## full-Heusler SnHfNi2 (space group Fm-3m, #225)
HSE06+D3 results
volume: 14.5 Å³/atom
observed: volume 15.19 Å³/atom (diffraction)

## Hg7InS6Cl5 (space group P-1), on the r2SCAN+rVV10 structure
HSE06 results
calculated band gap: 2.51 eV
observed: Hg7InS6Cl5 (triclinic): band gap 2.54 eV

## rutile ZnF2 (space group P42/mnm)
LAK results
remark: without LO-TO splitting
highest zone-center phonon: 532 cm-1
observed: highest zone-centre phonon 522 cm⁻¹ (rutile, B2g Raman)

## santarosaite (copper metaborate)
r2SCAN+U results
volume: 8.8 Å³/atom
observed: volume 8.90 Å³/atom (diffraction)

## TaMn2 (space group P63/mmc)
r2SCAN0 results
volume: 16.4 Å³/atom
observed: volume 13.26 Å³/atom (diffraction)

## sodium bromate (space group P213, #198), on the r2SCAN+rVV10 structure
r2SCAN results
remark: of the electrons alone, at long wavelengths
refractive index: 1.65
birefringence: 0.000
observed: refractive index 1.617 (cubic, single crystal, at 579 nm)

## monoclinic MnCuO2
HSE06 results
elastic constant C33: 384 GPa
elastic constant C44: 28.1 GPa
elastic constant C66: 48.5 GPa

## montebrasite (LiAlPO5H)
revPBE+D3 results
static dielectric constant: 7.3

## anatase titanium dioxide
revTPSS results
volume: 11.5 Å³/atom
observed: volume 12.01 Å³/atom (diffraction)

## magnesium tantalate (space group P42/mnm, #136)
RPBE results
lattice constant a: 4.815 Å
lattice constant c: 9.306 Å
observed: a = 4.713, c = 9.187 Å (trirutile)

## ytterbium phosphide (space group Fm-3m, #225)
RPBE results
bulk modulus: 60 GPa
observed: bulk modulus 104 GPa (295 K, synchrotron powder X-ray diffraction under pressure)

## Be3Al2Si6O18 beryl
PET-OMAD, Reuss's bound at 300 K, on a structure that the potential relaxed and DFT didn't results
bulk modulus: 167 GPa
observed: bulk modulus 181 GPa (beryl, 298 K, adiabatic, Voigt-Reuss-Hill average)